Computed values

compound & space group & case & measured & theory & result \\
\hline
rhombohedral PbHgCl$_6$ & R-3, #148 & - & - & PBEsol & C$_{33}$ 41.35 GPa; C$_{44}$ 7.07 GPa; ν (Hill average) 0.344; aggregate compressional wave velocity V$_P$ 2.366 km s⁻¹; v$_t$ (polycrystal) 1.155 km s⁻¹; Debye temperature (elastic) 130.0 K \\
tetragonal In$_2$LiKSe$_4$ & I-4, #82 & - & - & PBEsol & C$_{33}$ 15.29 GPa; C$_{44}$ 10.80 GPa; ν (Hill average) 0.360; aggregate compressional wave velocity V$_P$ 2.617 km s⁻¹; v$_t$ (polycrystal) 1.223 km s⁻¹; Debye temperature (elastic) 133.5 K \\
tetragonal ZnPt$_4$ & I4/m, #87 & - & - & PBEsol & C$_{33}$ 307.0 GPa; C$_{44}$ 87.02 GPa; ν (Hill average) 0.383; aggregate compressional wave velocity V$_P$ 4.187 km s⁻¹; v$_t$ (polycrystal) 1.825 km s⁻¹; Debye temperature (elastic) 250.4 K \\
tetragonal Mo$_2$LaSi$_2$C & P4/mmm, #123 & - & - & HSE06 & C$_{33}$ 308.4 GPa; C$_{44}$ 102.6 GPa; ν (Hill average) 0.241; aggregate compressional wave velocity V$_P$ 7.009 km s⁻¹; v$_t$ (polycrystal) 4.095 km s⁻¹; Debye temperature (elastic) 535.2 K \\
wurtzite cadmium selenide & P6$_3$mc, #186 & at 4 GPa & CdSe (P63mc) at ambient pressure: C44 = 13 GPa, Poisson's ratio = 0.37, longitudinal speed of sound = 3.57 km/s (single crystal, low temperature, resonant Brillouin scattering), Debye temperature = 181 K; CdSe (hexagonal, P63mc) at ambient pressure: C33 = 83.6 GPa; CdSe (hexagonal, class 6mm, P63mc) at ambient pressure: transverse speed of sound = 1540 m/s (piezoelectrically stiffened shear mode v4D) & PBEsol & C$_{33}$ 99.08 GPa; C$_{44}$ 10.28 GPa; ν (Hill average) 0.422; aggregate compressional wave velocity V$_P$ 3.783 km s⁻¹; v$_t$ (polycrystal) 1.389 km s⁻¹; Debye temperature (elastic) 157.6 K \\
tetragonal Co$_2$CdP$_2$ & I4/mmm, #139 & - & - & HSE06 & C$_{33}$ 282.2 GPa; C$_{44}$ 50.49 GPa; ν (Hill average) 0.348; aggregate compressional wave velocity V$_P$ 5.866 km s⁻¹; v$_t$ (polycrystal) 2.834 km s⁻¹; Debye temperature (elastic) 404.5 K \\
Ba4SbAs & P4/mmm & - & - & HSE12 & C$_{33}$ 53.78 GPa; C$_{44}$ 8.63 GPa; ν (Hill average) 0.304; aggregate compressional wave velocity V$_P$ 3.029 km s⁻¹; v$_t$ (polycrystal) 1.608 km s⁻¹; Debye temperature (elastic) 152.6 K \\
trigonal V$_3$Ta$_2$WC$_3$ & P3m1, #156 & - & - & PBEsol & C$_{33}$ 482.4 GPa; C$_{44}$ 107.6 GPa; ν (Hill average) 0.274; aggregate compressional wave velocity V$_P$ 6.247 km s⁻¹; v$_t$ (polycrystal) 3.485 km s⁻¹; Debye temperature (elastic) 505.7 K \\
hexagonal LaBa & P-6m2, #187 & - & - & HSE06 & C$_{33}$ 32.71 GPa; C$_{44}$ 6.07 GPa; ν (Hill average) 0.338; aggregate compressional wave velocity V$_P$ 2.193 km s⁻¹; v$_t$ (polycrystal) 1.085 km s⁻¹; Debye temperature (elastic) 99.18 K \\
CdZnGa4O8 & R3m & - & - & PBEsol & C$_{33}$ 277.7 GPa; C$_{44}$ 46.89 GPa; ν (Hill average) 0.353; aggregate compressional wave velocity V$_P$ 6.313 km s⁻¹; v$_t$ (polycrystal) 3.012 km s⁻¹; Debye temperature (elastic) 454.3 K \\
CuCo2Al3 & P4/mmm & - & - & HISS & C$_{33}$ 217.0 GPa; C$_{44}$ 143.7 GPa; ν (Hill average) 0.223; aggregate compressional wave velocity V$_P$ 7.214 km s⁻¹; v$_t$ (polycrystal) 4.308 km s⁻¹; Debye temperature (elastic) 626.8 K \\
Zr2VRe & R-3m & - & - & PBEsol & C$_{33}$ 232.7 GPa; C$_{44}$ 64.21 GPa; highest zone-center phonon frequency of the computed cell 217.3 cm-1; maximum local spin moment 2.074 μ_B; ν (Hill average) 0.332; aggregate compressional wave velocity V$_P$ 4.878 km s⁻¹ \\
tetragonal AgPdLu$_2$ & P4/mmm, #123 & - & - & r2SCAN & C$_{33}$ 121.7 GPa; C$_{44}$ 38.80 GPa; ν (Hill average) 0.329; aggregate compressional wave velocity V$_P$ 3.550 km s⁻¹; v$_t$ (polycrystal) 1.794 km s⁻¹; Debye temperature (elastic) 216.9 K \\
trigonal Ga$_2$In$_2$Sb$_3$As & P3m1, #156 & - & - & PBEsol & C$_{33}$ 103.2 GPa; C$_{44}$ 20.53 GPa; ν (Hill average) 0.288; hardness (Vickers, empirical estimate) 3.580 GPa; aggregate compressional wave velocity V$_P$ 3.772 km s⁻¹; v$_t$ (polycrystal) 2.059 km s⁻¹ \\
tetragonal CuTi$_2$ZrN & P4/mmm, #123 & - & - & PBEsol & C$_{33}$ 369.1 GPa; C$_{44}$ 69.89 GPa; ν (Hill average) 0.273; aggregate compressional wave velocity V$_P$ 6.977 km s⁻¹; v$_t$ (polycrystal) 3.899 km s⁻¹; Debye temperature (elastic) 532.1 K \\
B6Ge & R-3m & - & - & HSE06 & C$_{33}$ 263.3 GPa; C$_{44}$ 56.49 GPa; ν (Hill average) 0.259; aggregate compressional wave velocity V$_P$ 9.331 km s⁻¹; v$_t$ (polycrystal) 5.321 km s⁻¹; Debye temperature (elastic) 832.0 K \\
trigonal NbWTiC$_3$ & P3m1, #156 & - & - & PBEsol & C$_{33}$ 549.5 GPa; C$_{44}$ 246.7 GPa; ν (Hill average) 0.229; aggregate compressional wave velocity V$_P$ 7.953 km s⁻¹; v$_t$ (polycrystal) 4.715 km s⁻¹; Debye temperature (elastic) 713.1 K \\
tetragonal CdLa$_2$O$_2$ & I4/mmm, #139 & - & - & r2SCAN & C$_{33}$ 66.30 GPa; C$_{44}$ 13.19 GPa; ν (Hill average) 0.314; aggregate compressional wave velocity V$_P$ 3.800 km s⁻¹; v$_t$ (polycrystal) 1.977 km s⁻¹; Debye temperature (elastic) 232.1 K \\
tetragonal Ti$_2$N$_2$O & I4/mmm, #139 & - & - & vdW-DF3-opt1 & C$_{33}$ 253.3 GPa; C$_{44}$ 27.67 GPa; ν (Hill average) 0.394 \\
trigonal V$_2$NbTiN$_4$ & P3m1, #156 & - & - & PBEsol & C$_{33}$ 628.5 GPa; C$_{44}$ 112.9 GPa; ν (Hill average) 0.363 \\
tetragonal InCu$_2$BTe$_4$ & I-4, #82 & - & - & PBEsol & C$_{33}$ 87.46 GPa; C$_{44}$ 36.22 GPa; highest zone-center phonon frequency of the computed cell 479.9 cm-1; ν (Hill average) 0.306; aggregate compressional wave velocity V$_P$ 3.966 km s⁻¹; v$_t$ (polycrystal) 2.095 km s⁻¹ \\
Pb3MgS2Se2 & R3m & - & - & PBEsol & C$_{33}$ 90.33 GPa; C$_{44}$ 43.58 GPa; ν (Hill average) 0.286; aggregate compressional wave velocity V$_P$ 3.709 km s⁻¹; v$_t$ (polycrystal) 2.032 km s⁻¹; Debye temperature (elastic) 230.7 K \\
tetragonal CoFeSrSi$_2$ & I-4m2, #119 & - & - & HSE06 & C$_{33}$ 85.51 GPa; C$_{44}$ 65.45 GPa; ν (Hill average) 0.146; aggregate compressional wave velocity V$_P$ 5.899 km s⁻¹; v$_t$ (polycrystal) 3.799 km s⁻¹; Debye temperature (elastic) 485.8 K \\
tetragonal magnesium silicide & P4/nmm, #129 & - & Mg2Si (Fm-3m): Poisson's ratio = 0.18, Debye temperature = 450 K (300 K) & PBEsol & C$_{33}$ 139.3 GPa; C$_{44}$ 33.50 GPa; ν (Hill average) 0.257; aggregate compressional wave velocity V$_P$ 6.808 km s⁻¹; v$_t$ (polycrystal) 3.893 km s⁻¹; Debye temperature (elastic) 476.7 K \\
tetragonal GaPdBaSi$_2$ & I4mm, #107 & - & - & HSE06 & C$_{33}$ 114.3 GPa; C$_{44}$ 46.37 GPa; ν (Hill average) 0.275; aggregate compressional wave velocity V$_P$ 4.613 km s⁻¹; v$_t$ (polycrystal) 2.571 km s⁻¹; Debye temperature (elastic) 310.8 K \\
SrPdF6 & R-3m & - & - & PBEsol & C$_{33}$ 144.6 GPa; C$_{44}$ 28.93 GPa; ν (Hill average) 0.353; aggregate compressional wave velocity V$_P$ 4.159 km s⁻¹; v$_t$ (polycrystal) 1.983 km s⁻¹; Debye temperature (elastic) 282.0 K \\
tetragonal CdNa$_2$GeS$_4$ & I-42m, #121 & - & - & PBEsol & C$_{33}$ 106.3 GPa; C$_{44}$ 7.97 GPa; highest zone-center phonon frequency of the computed cell 382.7 cm-1; ν (Hill average) 0.321; aggregate compressional wave velocity V$_P$ 3.767 km s⁻¹; v$_t$ (polycrystal) 1.935 km s⁻¹ \\
tetragonal CsFrAt$_2$ & P4/mmm, #123 & - & - & PBEsol & C$_{33}$ 22.15 GPa; C$_{44}$ 6.91 GPa; ν (Hill average) 0.248; aggregate compressional wave velocity V$_P$ 1.829 km s⁻¹; v$_t$ (polycrystal) 1.059 km s⁻¹; Debye temperature (elastic) 94.88 K \\
trigonal MoHfN$_2$ & P312, #149 & - & - & PBEsol & C$_{33}$ 744.2 GPa; C$_{44}$ 245.4 GPa; ν (Hill average) 0.247; aggregate compressional wave velocity V$_P$ 6.956 km s⁻¹; v$_t$ (polycrystal) 4.033 km s⁻¹; Debye temperature (elastic) 604.9 K \\
rhombohedral NiZrSi$_4$ & R-3m, #166 & - & - & r2SCAN & C$_{33}$ 295.8 GPa; C$_{44}$ 94.63 GPa; ν (Hill average) 0.263; aggregate compressional wave velocity V$_P$ 7.238 km s⁻¹; v$_t$ (polycrystal) 4.104 km s⁻¹; Debye temperature (elastic) 543.6 K \\
Cu3SnTe4 & I-42m & - & - & PBEsol & C$_{33}$ 74.16 GPa; C$_{44}$ 25.14 GPa; ν (Hill average) 0.355; aggregate compressional wave velocity V$_P$ 3.620 km s⁻¹; v$_t$ (polycrystal) 1.714 km s⁻¹; Debye temperature (elastic) 191.7 K \\
tetragonal ZnAgAu$_2$ & P4/mmm, #123 & - & - & PBEsol & C$_{33}$ 152.2 GPa; C$_{44}$ 57.02 GPa; ν (Hill average) 0.418; aggregate compressional wave velocity V$_P$ 3.477 km s⁻¹; v$_t$ (polycrystal) 1.307 km s⁻¹; Debye temperature (elastic) 175.1 K \\